MACE-MPA-0 (machine-learned potential) run on Sr3Ru2S7 [#139] finished: formation energy = -1.01 eV per atom
DFT-PBEsol run on Mg2RuCu [#123], +3% equibiaxial strain in (110) finished: volume = 15.3 Å³ per atom
rev-vdW-DF2 run on Mo3S5Se [#146] finished: formation energy = -0.78 eV per atom
DFT (LDA) run on NpAsTe [P4/nmm], +3% uniaxial strain along [001], other dimensions held finished: magnetic moment = 1.19 μB per atom
CHGNet 0.3.0+D3(BJ) (machine-learned potential) run on Sc5CuSe6S2 [#160] finished: volume = 22.6 Å³ per atom
SCAN+rVV10 run on ScAuSe2 [#166] finished: calculated smallest direct gap = 1.089 eV
GAM run on Rb2Li4UO6 [#164] finished: volume = 14.8 Å³ per atom
DFT (LDA) run on monoclinic BaBiO3 [#12] finished: volume = 16.0 Å³ per atom; vs experiment: volume = 16.51 Å³/atom (diffraction)
DFT-PBEsol run on RbLiCdSe2 [I-4m2] finished: lowest optical phonon at the zone centre (negative if imaginary) = 53.08 cm⁻¹
MGGAC run on Fe5PtCoNi3 [P4mm], -1.6% biaxial strain in the (001) plane finished: density of states within about 0.2 eV of the Fermi level = 0.666 states/eV per atom, spin polarisation near the Fermi level = -60.04 %, largest spin moment on one atom = 2.979 μB
rVV10 run on Hf2Zr2Se7Te [#8], uniaxial [001] strain of +1% finished: calculated band gap = 0.00 eV
PET-MAD-S 1.6 (machine-learned potential) run on AuS [#14] finished: volume = 20.9 Å³ per atom
PET-OMat-S (machine-learned potential) run on SrZnF4 [#63] finished: volume = 15.1 Å³ per atom; vs experiment: SrZnF4 (I41/a): volume = 14.42 Å³/atom (diffraction)
DFT-PBEsol run on Mg5S2SeTe2 [#8] finished: hole mass (harmonic mean over directions) = 0.591 m_e
DFT-PBEsol run on Cs2K4I5Br [#38], sheared by +5.4% between the [001] and [010] axes finished: electron effective mass = 0.35 electron masses
MACE-MPA-0 (machine-learned potential) run on ordered In0.8Ga0.2As [#166] finished: elastic constant C44 = 36.09 GPa, Poisson's ratio (Hill average) = 0.313, longitudinal speed of sound in a polycrystal = 3.902 km/s, transverse speed of sound in a polycrystal = 2.034 km/s, elastic Debye temperature = 240.0 K
BEEF-vdW run on Hg3Cd5S7Se [P3m1] finished: calculated band gap = 0.34 eV
MS0 run on MgCu2SiS2Se2 [C2] finished: hole mass (harmonic mean over directions) = 0.628 m_e
EAM (force field) run on Ni5CoPd3Pt [Pmm2] finished: shear modulus (Hill average) = 53.91 GPa, Young's modulus (Hill average) = 146.3 GPa, Poisson's ratio (Hill average) = 0.357, longitudinal speed of sound in a polycrystal = 4.604 km/s, transverse speed of sound in a polycrystal = 2.171 km/s, elastic Debye temperature = 312.7 K
PET-OMat-S (machine-learned potential) run on CaMgGe [#189] finished: formation energy = -0.56 eV per atom
hybrid DFT (HSE06) run on NaC2N3 [#62] finished: calculated band gap = 6.07 eV
hybrid DFT (HSE06) run on PbSiGe2 [#25], +0.75% equibiaxial strain in (001) finished: energy relative to the unstrained cell = 0.974 meV/atom, mean in-plane stress, positive in tension = 0.799 GPa
r2SCAN+rVV10 run on LaScPtPdZn4 [#38] finished: formation energy = -0.61 eV per atom
DFT-PBEsol run on MnGa2Se4 [#82], uniaxial [001] strain of +0.5% finished: largest spin moment on one atom = 4.060 μB, median energy of the optical transitions = 4.382 eV, energy relative to the unstrained cell = 0.055 meV/atom, uniaxial stress, positive in tension = 0.169 GPa; vs experiment: unstrained MnGa2Se4 (I-4): ordered moment = 4.8 μB (for Mn, neutron powder diffraction at 4.2 and 3 K)
PBEsol+SOC run on LaCoAs [#109], in the unit cell of LaPtAs finished: density of states within about 0.2 eV of the Fermi level = 1.017 states/eV per atom, largest spin moment on one atom = 0.735 μB, largest orbital moment on one atom, in size = 0.095 μB
DFT (r2SCAN) run on CuZrF6 [#87] finished: largest spin moment on one atom = 0.822 μB
hybrid DFT (HSE06) run on B27 TiSi, sheared by +2.4% between the [001] and [100] axes finished: density of states within about 0.2 eV of the Fermi level = 0.209 states/eV per atom
DFT (LDA) run on NiMn [P4/mmm] finished: density of states within about 0.4 eV of the Fermi level = 1.218 states/eV per atom, largest spin moment on one atom = 2.141 μB
WC run on Ca3Hg2As4 [#12] finished: density of states within about 0.2 eV of the Fermi level = 0.119 states/eV per atom
AM05 run on HfZrN2 [C2/m] (remark: doubtful: it includes the strain energy of another functional's geometry) finished: formation energy = -1.85 eV per atom
MACE-MPA-0 (machine-learned potential) run on CeSn [#221] finished: energy relative to the I41/amd structure = 55.49 meV/atom
hybrid DFT (HSE06) run on NbCoNi2Al4 [#123] finished: calculated band gap = 0.00 eV